Ti₃Au (P4/mmm), -1% biaxial strain in the (001) plane / PBEsol / softest optical mode frequency at q = 0 (negative if unstable): 103.9 cm-1
F (I4/m), at 0.5 GPa / HSE06+D3(BJ) / softest optical mode frequency at q = 0 (negative if unstable): -43.57 cm-1
LaCr₂Si₂C (P4/mmm), -0.5% uniaxial strain along [001] / HSE06 / softest optical mode frequency at q = 0 (negative if unstable): 170.4 cm-1
Bi4S4I3Cl (Cm), on the lattice of Bi4Se4I3Cl / r2SCAN+D3(BJ) / softest optical mode frequency at q = 0 (negative if unstable): 12.58 cm-1
Ra₂ZnTeO₆ (Fm3̄m) / HSE06 / softest optical mode frequency at q = 0 (negative if unstable): 101.0 cm-1
ZnPbF₆ (R3̄), +3% uniaxial strain along [1-100] / PBEsol / softest optical mode frequency at q = 0 (negative if unstable): 98.02 cm-1
rock salt GaTe, -3% uniaxial strain along [111] / PET-OMat-S (machine-learned potential) / softest optical mode frequency at q = 0 (negative if unstable): 73.49 cm-1
InAl₃N₃As (Pm) / HSE06 / softest optical mode frequency at q = 0 (negative if unstable): 83.53 cm-1
InGa₄As₄P (Imm2) / r²SCAN / softest optical mode frequency at q = 0 (negative if unstable): 52.01 cm-1 / average κL at 300 K: 19.14 W/(m K) / isotopically pure lattice thermal conductivity κ_pure at 300 K, averaged over x, y and z: 19.38 W/(m K)
Al₅PBi₂Sb₂ (R3m), +1.6% biaxial strain in the (0001) plane / LDA / softest optical mode frequency at q = 0 (negative if unstable): 30.73 cm-1
AlB2-type HfB2 (P6/mmm), -1.5% uniaxial strain along [11-20] / HSE06 / softest optical mode frequency at q = 0 (negative if unstable): 452.8 cm-1
SBr (Aea2), at 6 GPa / PET-OMat-S+D3(BJ) (machine-learned potential) / softest optical mode frequency at q = 0 (negative if unstable): 46.77 cm-1
Cd3ZnSe3Te (Cm), at 1.5 GPa / PBEsol / softest optical mode frequency at q = 0 (negative if unstable): 24.51 cm-1
W6MoRh (Cmmm) / SevenNet-l3i5 (machine-learned potential) / softest optical mode frequency at q = 0 (negative if unstable): 91.48 cm-1
NaCaBN₂ (I4̄m2) / PET-MAD-S 1.6 (machine-learned potential) / softest optical mode frequency at q = 0 (negative if unstable): 129.0 cm-1
CdP2 (Pna21) / r²SCAN / softest optical mode frequency at q = 0 (negative if unstable): 57.29 cm-1 / average κL at 300 K: 9.284 W/(m K) / isotopically pure lattice thermal conductivity κ_pure at 300 K, averaged over x, y and z: 9.472 W/(m K) [measured: CdP2 (P43212): thermal conductivity = 15 W/(m K) (single crystal, 300 K)]